Calculated properties

| formula | symmetry | system | measured | method | remark | highest zone-center phonon frequency [cm⁻¹] |
|---|---|---|---|---|---|---|
| orthorhombic TiTa2C2 | Immm, No. 71 | - | - | PET-OMAD-S (machine-learned potential) | without LO-TO splitting | 684 |
| monoclinic InSbS4 | P2/m, No. 10 | uniaxial strain ε = -1% along [010] | - | HSE06+D3 | without LO-TO splitting | 362 |
| monoclinic Ca2MgS3 | Cc, No. 9 | - | - | GGA-PBEsol | without LO-TO splitting | 313 |
| chalcopyrite AgAlS2 | I-42d | -1.2% biaxial strain in the (110) plane | - | PET-OMat-S (machine-learned potential) | without LO-TO splitting | 428 |
| tetragonal Na2ZnGeTe4 | I-4, No. 82 | - | - | GGA-PBEsol | without LO-TO splitting | 226 |
| cubic MoRuNiAl | F-43m, No. 216 | lattice fixed to that of TiRuNiAl | - | HSE | doubtful; without LO-TO splitting | 329 |
| rhombohedral ZnAl4Sb4S | R3m, No. 160 | strained +1.12% in shear between [0001] and [1-100] | - | HSE | without LO-TO splitting | 441 |
| rhombohedral ScInN2 | R-3m, No. 166 | - | - | PET-OMAD-S (machine-learned potential) | without LO-TO splitting | 570 |
| stannite Cu2CdSiTe4 | I-42m | +2% biaxial strain in the (110) plane | - | r²SCAN | without LO-TO splitting | 340 |
| Zr3Te5Se | R3 | - | - | rVV10 | without LO-TO splitting | 210 |
| monoclinic scandium vanadate | P2/c, No. 13 | -2.4% [010] uniaxial strain, lateral dimensions fixed | unstrained ScVO4 (I41/a): highest zone-centre phonon = 826.1 cm⁻¹ (powder, Raman) | r²SCAN | without LO-TO splitting | 873 |
| rhombohedral MgCd4Se5 | R3m, No. 160 | -1.2% isotropic strain within the (0001) plane | - | GGA-PBEsol | without LO-TO splitting | 299 |